Within HSE, C4H6AuClN2 [No. 2] is found to have a computed direct band gap of 4.42 eV, a computed SOC-corrected band gap of 4.25 eV and a computed direct gap Eg,dir with spin-orbit coupling included of 4.25 eV.
Within HSE, GdI4 (gadolinium iodide) [No. 12] is found to have a computed direct band gap of 2.34 eV and a computed SOC-corrected band gap of 2.17 eV.
Ca2LaIrO6 [P21/c] was studied in HSE, where its computed direct band gap equals 1.47 eV.
Within HSE, Ba3LuYS6 [R-3c] is found to have a computed direct band gap of 3.26 eV and a computed SOC-corrected band gap of 3.15 eV.
ordered K1.5Li0.5Se [No. 72] was studied in r2SCAN+rVV10, where its computed direct band gap equals 2.52 eV.
Sr3CoTi2O9 (strontium cobalt titanium oxide) [No. 164] was studied in HSE, where its computed direct band gap equals 2.29 eV.
NaScC2N4 [No. 60] was studied in HSE, where its computed direct band gap equals 4.50 eV and its computed SOC-corrected band gap equals 4.41 eV.
NiV(PO4)2 [P21/m] was studied in HSE, where its computed direct band gap equals 3.00 eV.
AgSbH2F8 [No. 2] was studied in HSE, where its computed direct band gap equals 4.51 eV, its computed SOC-corrected band gap equals 4.40 eV and its computed direct gap Eg,dir with spin-orbit coupling included equals 4.41 eV.
Within HSE, Tl2CuF8 (thallium copper fluoride) [No. 12] is found to have a computed direct band gap of 2.67 eV and a computed SOC-corrected band gap of 2.24 eV.
Tl2CsSeF [No. 11] was studied in HSE, where its computed direct band gap equals 1.47 eV, its computed SOC-corrected band gap equals 1.33 eV and its computed direct gap Eg,dir with spin-orbit coupling included equals 1.33 eV.
RbNa2ScCl6 [C2] was studied in r2SCAN+rVV10, where its computed direct band gap equals 4.68 eV.
Within HSE, BaAgSe2O6 [No. 15] is found to have a computed direct band gap of 2.28 eV.
Li2MnSnS4 (lithium manganese tin sulfide) [No. 7] was studied in HSE, where its computed direct band gap equals 3.18 eV and its computed SOC-corrected band gap equals 3.18 eV.
As measured, La2MoO6 (I-42m) has a band gap of 3.65 eV (powder, absorption edge from reflection spectrum). La2MoO6 (lanthanum molybdenum oxide) [No. 15] was studied in r²SCAN, where its computed direct band gap equals 2.78 eV.
AlAsO4 (aluminium arsenate) [No. 109] was studied in HSE, where its computed direct band gap equals 2.90 eV and its computed SOC-corrected band gap equals 2.91 eV.